- YAu2Si2 in #139: PBEsol B_0 131 GPa
- Zr5Os in C2/m: r2SCAN crystallographic density D_x 8.42 g/cm^3, energy relative to competing phases 36 meV per atom, atomization energy per atom 6.25 eV/atom, DOS at E_F 1.18 per eV per atom
- PbPtTe in #198: r2SCAN rigidity modulus 42 GPa, Young's modulus of elasticity 110 GPa
- Ca7W4O19 in #12: r2SCANh formation energy per atom -2.88 eV/atom
- ordered Mg0.25Zn0.75Te in #121: HSE06 calculated minimum vertical gap between the valence and conduction bands 2.46 eV; vs measured: Mg0.25Zn0.75Te (alloy, F-43m): band gap 2.4 eV (UV-vis-NIR transmittance)
- Ti4AlN2 in Cmcm: r2SCAN formation energy per atom -1.29 eV/atom
- SrPd in #221: r2SCAN+rVV10 atomic volume 24.9 A^3/atom
- MnNi6Zn in P4/mmm: r2SCAN atomic volume 11.1 A^3/atom